DFT results

PBE predicts that a neutral W vacancy defect (v<sub>W</sub>) in Li<sub>2</sub>NiW<sub>2</sub>O<sub>8</sub> in #2 (26 atoms per supercell, pure elements as reference) has a formation energy of 13.45 eV.
PBE predicts that In substituting for Sn (In<sub>Sn</sub>) in HfSn<sub>3</sub>S<sub>8</sub> in #166 (1 in every 6 substituted) has a substitution energy E<sub>sub</sub> of 0.62 eV.
r2SCAN+D3(BJ) predicts that a sheet of TlGaSeTe in R3m (3 layers) (remark: doubtful) has an electron affinity χ of 3.79 eV.
PBEsol predicts that TiNbB<sub>4</sub> in #71 has an avg. distance from Nb to its 12 NNs of 2.399 Å.
r2SCAN gives ZrHfC<sub>2</sub>(10-10) in #166 (3.8 Å slab) a calculated band gap E<sub>g</sub> of 0.56 eV.
HSE06 predicts that TaAs(100) in #109 (3.5 Å slab) has a calculated smallest direct gap of 0.543 eV.
PBE+D3(BJ) predicts that monoclinic AlCl3 in No. 12 has a lattice parameter along the a axis of 5.942 Å, a b of 10.29 Å, a c lattice constant of 6.194 Å, a crystal density of 2.463 g/cm3, a mean NN distance of 2.331 Å and a conventional unit cell angle β of 108.2 deg. Experimentally, it has a = 5.914, b = 10.234, c = 6.148 Å (diffraction structure refinement, on the paper's own axes) and a density of 2.44 g/cm³ (288 to 298 K).
PBEsol gives Zr2GaSb in Amm2 an average volume per atom of 20.4 Å³/atom.
optB86b-vdW predicts that a sheet of HfS3 in P21/m (1 layer) has an IP of 6.04 eV.
PBEsol predicts that BiSbSTe<sub>2</sub>(010) in #6 (6.3 Å slab) has a mean NN distance of 2.723 Å, a distance between the top and bottom atomic planes of the slab of 4.230 Å and a separation of the closest pair of atoms of 2.390 Å.
LDA gives a 2D sheet of In<sub>2</sub>TeSe in #8 (1 layer thick) an electron affinity χ of 4.55 eV.
r2SCAN gives HfNi<sub>2</sub>Sb in #194 a lattice parameter along the a axis of 4.173 Å, a c lattice constant of 8.224 Å, a crystal density of 11.18 g/cm3, a mean NN distance of 2.573 Å and a separation of the closest pair of atoms of 2.519 Å.
PBE+D3(BJ) gives InSb<sub>2</sub>S<sub>4</sub>Cl in #12 a calculated smallest direct gap of 1.528 eV. In experiments on InSb2S4Cl (C2/m), the band gap is 1.8 eV (UV-vis diffuse reflectance).
PBE0 gives Cs<sub>4</sub>NaLiCo<sub>2</sub>F<sub>12</sub> in #160 a magnetic moment per atom of 0.40 μB per atom.
rev-vdW-DF2 gives 1T-HfSe<sub>2</sub> an average electron effective mass of 0.40 m0.
PBE+D3(BJ) gives a sheet of HfZrSe4 in C2/m (2 layers) an energy of cleavage of 0.46 J m⁻².
PBE gives rock-salt LuS in Fm-3m a density of states N(E) averaged over approximately E<sub>F</sub> ± 0.4 eV of 0.399 states/eV per atom and a max. Γ phonon freq. (computed cell) of 287.8 cm-1.
PBEsol gives hcp Re(0001) (11.1 Å slab) a density of states N(E) averaged over approximately E<sub>F</sub> ± 0.2 eV of 0.830 states/eV per atom.
PBE predicts that W substituting for Mo (W<sub>Mo</sub>) (site 2 of 2) in TiMo<sub>2</sub>RuN<sub>2</sub> in #44 (W doping level: 25%) has a density of states N(E) averaged over approximately E<sub>F</sub> ± 0.4 eV of 0.546 states/eV per atom.
PBE gives neutral antisite Co on the Si sublattice (Co<sub>Si</sub>) (site 1 of 4) in CoNi<sub>3</sub>Si<sub>4</sub> in #6 (periodic cell with 32 atoms) a density of states N(E) averaged over approximately E<sub>F</sub> ± 0.4 eV of 0.416 states/eV per atom, a spin polarization near the Fermi level of -20.16 %, a net μ<sub>spin</sub> per cell of 2.403 Bohr magnetons and a largest single-site spin moment (m<sub>max</sub>) of 1.697 Bohr magnetons.
PBEsol predicts that a 2D sheet of YCI has a lattice parameter along the a axis of 3.834 Å, a b of 7.172 Å, a mean NN distance of 2.238 Å, a height difference Δz between the highest and lowest atoms of 6.911 Å and an avg. distance from I to its 3 NNs of 3.105 Å.
PBEsol predicts that Y substituting for Sr (Y<sub>Sr</sub>) in SrPd<sub>2</sub>As<sub>2</sub> in #139 (1 in every 5 substituted) has a density of states N(E) averaged over approximately E<sub>F</sub> ± 0.4 eV of 0.394 states/eV per atom.
PBEsol gives SbVO<sub>4</sub> in #119 (remark: not the ground state) a calculated band gap E<sub>g</sub> of 0.00 eV.
r2SCAN+SOC predicts that LaSH in P4/nmm has an average electron effective mass of 0.44 m0.
PBE gives Lu substituting for Ca (Lu<sub>Ca</sub>) in Ca<sub>3</sub>NbO<sub>4</sub> in #221 (1 in every 12 substituted) a density of states N(E) averaged over approximately E<sub>F</sub> ± 0.4 eV of 0.398 states/eV per atom.
PW91 predicts that Sr<sub>3</sub>Ta<sub>2</sub>NbO<sub>9</sub> in #164 has a density of states N(E) averaged over approximately E<sub>F</sub> ± 0.4 eV of 0.229 states/eV per atom.
r2SCAN predicts that Pb substituting for Ge (site 1 of 3) in SnGe in P3m1 (1 in 12) has a substitution energy E<sub>sub</sub> of 0.46 eV.
PBEsol gives Ga substituting for Cd (Ga<sub>Cd</sub>) (site 1 of 3) in CdZnSSe in #156 (1 in every 9 substituted) a substitution energy E<sub>sub</sub> of 0.94 eV.
PBE predicts that Cu substituting for Mg (Cu<sub>Mg</sub>) in Mg<sub>2</sub>Zn<sub>3</sub>O<sub>5</sub> in #44 (1 in every 6 substituted) has a net μ<sub>spin</sub> per cell of 1 Bohr magnetons and a largest single-site spin moment (m<sub>max</sub>) of 0.567 Bohr magnetons.
r2SCAN gives a 2D sheet of α-SnO (1 layer thick) an electron affinity χ of 2.31 eV. When SnO (P4/nmm) is measured, the electron affinity is 3.8 eV (printed film about 4 nm thick, UPS).
PBEsol predicts that a 2D sheet of Ga<sub>6</sub>Te<sub>2</sub>SeS<sub>3</sub> has a calculated band gap E<sub>g</sub> of 1.62 eV.
vdW-DF-cx predicts that TiMoN<sub>2</sub>(10-10) in #164 (5.0 Å slab) has a calculated band gap E<sub>g</sub> of 0.00 eV.